First-principles data

* fluorite-type lanthanum dihydride: PET-OMATPES (a learned potential that was trained on r2SCAN), at its own relaxed structure and not DFT's formation energy -0.75 eV/atom; vs experiment: formation enthalpy = -48.3 kcal/mol (298 K)
* ReCl3 (R-3m): revTPSS (remark: it relaxed far from the starting structure) lattice constant a 10.230 Å, lattice constant c 27.907 Å; vs experiment: a = 10.27, c = 20.37 Å
* GdIr2 (Fd-3m): PBE+D3 volume 17.8 Å³/atom; vs experiment: volume = 17.93 Å³/atom (diffraction)
* YAB (YAl3(BO3)4) (R32): DFT (PBE) formation energy -2.81 eV/atom
* zinc blende aluminium phosphide (F$\bar{4}$3m), on the r2SCAN structure: G₀W₀@PBE calculated least direct gap 4.16 eV; vs experiment: smallest direct gap = 3.62 eV (experimental value from Madelung's handbook)
* Fe$_{2}$LuO$_{4}$ (R$\bar{3}$m): MS2 spin moment of Fe 3.49 μB
* perovskite KZnF3 (Pm-3m): r2SCAN meta-GGA volume 13.2 Å³/atom; vs experiment: volume = 13.29 Å³/atom (diffraction)
* filled skutterudite Ru$_{4}$PrP$_{12}$: optB86b-vdW elastic constant C33 304 GPa, elastic constant C44 103 GPa, elastic constant C66 103 GPa
* Ag2MoO4 (Fd-3m): HSE06+D3 (remark: D3 may have made this false; the highest of several) LO phonon at Γ 910 cm⁻¹
* NaAlGe (P4/nmm): rVV10 lattice constant a 4.200 Å, lattice constant c 7.409 Å; vs experiment: a = 4.163, c = 7.415 Å (anti-PbFCl type, single crystal, single-crystal XRD)
* ZnS2 (Pa-3), on the r2SCAN structure: HSE06 hybrid DFT calculated band gap 2.50 eV; vs experiment: band gap = 2.7 eV
* zinc blende indium(III) arsenide: PBE0 volume 28.4 Å³/atom; vs experiment: volume = 27.79 Å³/atom (diffraction)
* InLa$_{4}$SbS$_{9}$ (P4$_{1}$2$_{1}$2): r2SCAN meta-GGA calculated band gap 2.66 eV; vs experiment: optical gap = 2.07 eV
* Al$_{3}$Pd$_{2}$Sm (P6/mmm): B3LYP Debye temperature 361 K
* hexagonal chromium disilicide: r2SCAN+D4 lattice constant a 4.350 Å, lattice constant c 6.295 Å; vs experiment: a = 4.431 Å (C40 type, 298 K)
* zinc blende ZnS: revPBE isotropic shear modulus 32.3 GPa, isotropic Young's modulus 83.0 GPa, isotropic Poisson's ratio 0.284, elastic constant C11 90.8 GPa, elastic constant C12 50.4 GPa, elastic constant C13 50.4 GPa; vs experiment: shear modulus = 33 GPa (cubic, 293 K, polycrystal average from single-crystal data), Young's modulus = 74.5 GPa (Cleartran grade), Poisson's ratio = 0.29 (sphalerite, CVD material), C11 = 98.1 GPa (zinc blende), C12 = 62.7 GPa (zinc blende)
* SrGa2O4 (P21/c): r2SCANh lattice constant a 8.371 Å, lattice constant b 8.973 Å, lattice constant c 10.666 Å, cell angle β 94.01 degrees
* theta-Fe4Al13 (C2/m): PBE+D3 spin moment of Fe 0.00 μB
* CdI2-type GeI2 (P-3m1): HSE06, corrected for spin-orbit coupling formation energy -0.32 eV/atom; vs experiment: formation enthalpy = -88.002 kJ/mol, or -0.30403 eV/atom (298 K)
* fluorite europium difluoride: HSE06+D3 isotropic shear modulus 33.2 GPa, isotropic Young's modulus 86.9 GPa, isotropic Poisson's ratio 0.307, elastic constant C11 124 GPa, elastic constant C12 50.4 GPa, elastic constant C13 50.4 GPa; vs experiment: shear modulus = 30.81 GPa (fluorite, 300 K, Hill average, ultrasonic pulse), Poisson's ratio = 0.294 (fluorite, 300 K, Hill average, ultrasonic pulse), C11 = 107.4 GPa (fluorite, single crystal, 300 K, ultrasonic), C12 = 43.4 GPa (fluorite, single crystal, 300 K, ultrasonic)
* δ-dinickel silicide: r2SCAN meta-GGA cohesive energy 5.19 eV per atom
* SmNbO4 (C2/c): r2SCAN0 electronic permittivity 4.05
* FeSi$_{2}$ (iron disilicide) (Cmce): B3LYP spin moment of Fe 0.00 μB
* rhombohedral elemental antimony, on the r2SCAN+rVV10 structure: RPA (remark: Reuss's bound; only a stand-in for this quantity) bulk modulus 37 GPa; vs experiment: bulk modulus = 40.43 GPa (298 K, isothermal)